At the DFT (r2SCAN) level, GaAg4Sc5 (P4/mmm, no. 123) shows an interband ε2 at 3 eV of 9.1 and an interband ε2 at 5 eV of 7.3.

According to r2SCAN+U, Np3NiO10 (P-1, no. 2) has a magnetic moment of 0.00 μB/atom.

According to DFT (r2SCAN), CuZrSi2 (I4/mmm, no. 139) has an intraband plasma frequency of 4.20 eV, a r.m.s. Fermi speed of 5.99 ×10⁵ m/s, a λ × ρ0 of 18.4 ×10⁻¹⁶ Ω m², a plasma frequency along the direction where it is lowest of 2.87 eV, a Drude plasma energy (maximum over directions) of 4.73 eV and a figure of merit ρλ along the optimal transport axis of 15.5 ×10⁻¹⁶ Ω m².

According to DFT (r2SCAN), NaNiMnTe3 (P21/m) has a magnetic moment of 0.43 μB/atom.

At the DFT (r2SCAN) level, Ga3Tb5 (I4/mcm, no. 140) shows an average volume per atom of 25.8 A^3/atom.

According to r2SCAN+U, LiTiP2O7 (P21) has a B/G ratio of 1.54, a longitudinal wave speed cL of 6.69 km s⁻¹, a transverse wave speed cT of 3.94 km s⁻¹, an average sound velocity of 4.37 km s⁻¹, a θ_Debye of 565 K and a minimum lattice thermal conductivity of 1.5 W m⁻¹ K⁻¹.

At the r2SCAN+rVV10 level, Na3Cl (P4/mmm) shows a Bader partial charge averaged over Na sites of 0.33 e and a Bader partial charge averaged over Cl sites of -0.99 e.

According to DFT (r2SCAN), Al3La2Ge (P-6m2, no. 187) has a spectral reflectance R(λ) at 450 nm of 45 %, a spectral reflectance R(λ) at 550 nm of 53 %, a spectral reflectance R(λ) at 633 nm of 52 % and a spectral reflectance R(λ) at 650 nm of 52 %.

According to r2SCAN+rVV10, ScYSb2 (P4/mmm, no. 123) has a number of 4d electrons per yttrium atom in filled states of 2.1, a number of 3d electrons per scandium atom in filled states of 1.7, an occupied Sc 3d band centre relative to EF of -2.05 eV, a number of 5s electrons per antimony atom in filled states of 1.6, an occupied Sb 5s band centre relative to EF of -9.21 eV and a number of 5p electrons per antimony atom in filled states of 4.0.

According to r2SCAN+U, MoYbRa2O6 (R-3m, no. 166) has a local magnetic moment on Yb of 0.74 μ_B and a local magnetic moment on Mo of -0.47 μ_B.

At the r2SCAN+U+rVV10 level, Cr3TeI6Cl (P3m1, no. 156) shows an energy above the convex hull of 27 meV per atom, a calculated density of 5.25 g cm⁻³ and a formation energy with SOC of -0.605 eV atom⁻¹.

According to DFT (r2SCAN), Fe4TmB (P6/mmm, no. 191) has a spectral reflectance R(λ) at 450 nm of 54 %, a spectral reflectance R(λ) at 550 nm of 57 %, a spectral reflectance R(λ) at 633 nm of 59 % and a spectral reflectance R(λ) at 650 nm of 59 %.

According to DFT (r2SCAN), Rh2Ni3La (Cmmm, no. 65) has an interband ε2 at 0.5 eV of 85, an interband ε2 at 0.75 eV of 61, an interband ε2 at 1 eV of 53, an interband ε2 at 1.25 eV of 44, an interband ε2 at 1.5 eV of 36 and an interband ε2 at 2 eV of 25.

At the r2SCAN+U+rVV10 level, MnH2I2 (C2/m, no. 12) shows a VBM offset between the two spin channels of 0.52 eV and a width of the fully spin-polarized energy window above the CBM of 0.32 eV.

At the r2SCAN+rVV10 shifted to the HSE06 gap level, RbHIBr (Pm, no. 6) shows a long-wavelength index of refraction of 1.74, an electronic contribution to the dielectric constant of 3.04, a refractive index n (λ = 589 nm) of 1.79, a long-wavelength birefringence of 0.367, a birefringence value (Δn) at λ = 589 nm of 0.422 and a νd of 23.

According to DFT (r2SCAN), Cu2VZrGe4 (P4mm, no. 99) has a shortest Cu–Ge distance of 2.45 Å, a shortest Ge–Ge distance of 2.61 Å, a shortest V–Ge distance of 2.67 Å and a shortest Zr–Ge distance of 2.75 Å.

At the DFT (r2SCAN) level, Ca2NiIn8 (P4/mmm) shows a calcium 3d density of states at the Fermi energy per eV per calcium atom of 0.39, a nickel 3d density of states at the Fermi energy per eV per nickel atom of 0.44, an indium 5s density of states at the Fermi energy per eV per indium atom of 0.089 and an indium 5p density of states at the Fermi energy per eV per indium atom of 0.31.

At the DFT (r2SCAN) level, Bi2PbK7B15O30 (R32, no. 155) shows a heat of formation of -2.40 eV atom⁻¹.

According to DFT (r2SCAN), Ti2GeSi3 (C2221) has a number of 3d electrons per titanium atom in filled states of 3.1, an occupied Ti 3d band centre relative to EF of -1.86 eV, a number of 4s electrons per germanium atom in filled states of 1.4, an occupied Ge 4s band centre relative to EF of -8.68 eV, a number of 4p electrons per germanium atom in filled states of 2.8 and an occupied Ge 4p band centre relative to EF of -4.02 eV.

According to DFT (r2SCAN), Sn6NiBa (R-3m, no. 166) has a shortest Ni–Sn distance of 2.57 Å and a shortest Ba–Sn distance of 3.66 Å.

At the r2SCAN+U+rVV10 level, MnHgTl2Cl6 (C2/m, no. 12) shows an average atomic basin volume of thallium from Bader analysis of 31.3 Å³, an average atomic basin volume of mercury from Bader analysis of 19.2 Å³, an average atomic basin volume of manganese from Bader analysis of 10.9 Å³ and an average atomic basin volume of chlorine from Bader analysis of 28.1 Å³.

At the r2SCAN+rVV10 level, BaCaAs (I4/mmm) shows a heat of formation of -1.18 eV atom⁻¹.

According to DFT (r2SCAN), Sc4Au3Zn (R-3m) has a Fermi-level density of states g(EF) in the presence of SOC of 0.63 per eV per atom.

At the DFT (r2SCAN) level, AcCmN2 (R-3m, no. 166) shows an abs. cross section per particle volume (small sphere in water, 400–700 nm) of 11 μm²/μm³ and an abs. cross section per particle volume (small sphere in water, 700–1350 nm) of 5.9 μm²/μm³.

At the hybrid DFT (HSE06) level, 4H-strontium manganite (P63/mmc, no. 194) shows a size of the largest magnetic moment inside any manganese atomic sphere of 2.55 μ_B. In experiments on SrMnO3 (Pm-3m), the ordered moment is 2.6 μB (for Mn, 77 K, neutron diffraction).

According to DFT (r2SCAN), NaBrO4·H2O (C2/c, no. 15) has a C11 of 22.6 GPa, a C12 of 13.7 GPa, a C13 of 11.0 GPa, a C22 of 33.6 GPa, a C23 of 13.8 GPa and a C33 of 28.1 GPa.

According to hybrid DFT (HSE06), NaKSeO3 (P-3m1, no. 164) has a theoretical minimum direct band gap of 5.86 eV and a theoretical SOC-corrected band gap of 5.66 eV.

According to DFT (r2SCAN), V2MoRu (Fm-3m) has a modulus of rigidity of 123 GPa, an elastic modulus of 319 GPa, a Poisson's ratio (μ) of 0.29, a calculated density of 9.02 g cm⁻³, an inverse volume compressibility of 259 GPa and a universal anisotropy factor AU of 0.48.

At the r2SCAN+rVV10 level, Zr6CoBr15 (Im-3m, no. 229) shows a first-order pressure coefficient of the electronic gap of -41.5 meV/GPa, a theoretical ∂Eg/∂(ln V) of 1.38 eV, a theoretical hydrostatic deformation potential of the lowest direct gap (dE/d ln V) of 1.38 eV and an inverse volume compressibility of 33.3 GPa.

According to hybrid DFT (HSE06), PuThNa2Se4 (P2/m, no. 10) has a theoretical electronic band gap of 0.00 eV.

At the DFT (r2SCAN) level, PtNiMn2Sb2 (R3m, no. 160) shows an average atomic basin volume of manganese from Bader analysis of 12.8 Å³, an average atomic basin volume of nickel from Bader analysis of 14.8 Å³, an average atomic basin volume of platinum from Bader analysis of 23.4 Å³ and an average atomic basin volume of antimony from Bader analysis of 23.6 Å³.

At the r2SCAN+U level, MoHf2Ba3O9 (C2/m, no. 12) shows a me*[010] of 0.51 m_e and a conduction-band effective mass at 20° from [101] of 0.65 m_e.